Computed values

## ordered Mg0.75Zn0.25O (Pm-3m, no. 221), +0.75% shear strain between [001] and [110]
GW (G0W0 from PBEsol) results
theoretical band gap: 4.5 eV

## Hf3CN2 (P2/m), +3% biaxial strain in the (100) plane
r2SCAN meta-GGA results
lattice constant a: 5.492 Å
lattice constant b: 3.315 Å
lattice constant c: 8.122 Å
density: 12.93 g/cm³
mean distance to the nearest neighbour: 2.267 Å
shortest distance from Hf to its first shell of neighbours: 2.254 Å

## FeGeSc (P-62m, no. 189), -1.6% uniaxial strain along [0001]
DFT (PBE) results
density of states within about 0.2 eV of the Fermi level: 1.049 states/eV per atom
spin polarisation near the Fermi level: -50.02 %
largest spin moment on one atom: 1.906 μB
energy relative to the unstrained cell: 1.619 meV/atom
uniaxial stress, positive in tension: -1.644 GPa
measured: unstrained FeGeSc (hexagonal Fe2P-type, P-62m): ordered moment 0.53 μB (single crystal, for Fe, 4 K, single-crystal neutron diffraction)

## AsAlNSb (P3m1)
DFT-LDA results
volume: 20 Å³/atom

## Co2GeSi (P4/mmm), on the lattice of Ru2GeSi
DFT (PBEsol) results
mean distance to the nearest neighbour: 2.517 Å
mean distance from the Co site to its 14 nearest neighbours: 2.732 Å

## As4Ge3 (Fd-3m, no. 227)
DFT (PBE) results
remark: without LO-TO splitting
top optical phonon: 204 cm-1

## ordered HfSe1.5S0.5, sheet
r2SCAN meta-GGA results
remark: doubtful: it includes the strain energy of another functional's geometry
energy of formation: -1.6 eV/atom

## C4Si3V (P3m1, no. 156), on the lattice of TaSi3C4
GFN1-xTB (tight binding) results
density of states within about 0.4 eV of the Fermi level: 0.632 states/eV per atom

## HfAgGa2 (P4/mmm), +1.5% biaxial strain in the (001) plane
r2SCAN meta-GGA results
density of states within about 0.2 eV of the Fermi level: 0.303 states/eV per atom
mean Fermi velocity: 7.576 10⁵ m/s
energy relative to the unstrained cell: 4.544 meV/atom
mean in-plane stress, positive in tension: 2.744 GPa

## CrNaS2 (P-3m1, no. 164)
DFT (PBEsol) results
volume: 17 Å³/atom
measured: CrNaS2 (R-3m): volume 17.77 Å³/atom (300 K, diffraction)

## zincblende Si0.5Ge0.5, -0.75% biaxial strain in the (001) plane
GFN1-xTB (tight binding) results
volume: 23 Å³/atom

## dhcp Al
r2SCAN meta-GGA results
volume: 16 Å³/atom
measured: Al (Fm-3m): volume 16.60 Å³/atom (diffraction)

## Fe2IrNi5 (I4/mmm, no. 139)
SevenNet-0 (machine-learned potential) results
elastic constant C44: 73.01 GPa

## ordered CrS0.5Se0.5 (P3m1, no. 156)
WC results
density of states within about 0.2 eV of the Fermi level: 0.592 states/eV per atom
mean Fermi velocity: 3.133 10⁵ m/s
spin polarisation near the Fermi level: 93.48 %
largest spin moment on one atom: 3.533 μB

## Ge2PbSn (P-4m2, no. 115), -1.5% biaxial strain in the (110) plane
PW91 results
remark: doubtful
density of states within about 0.2 eV of the Fermi level: 0.124 states/eV per atom

## Ba3HfO9Sn2 (P4/mmm, no. 123)
SevenNet-l3i5 (machine-learned potential) results
energy of formation: -2.6 eV/atom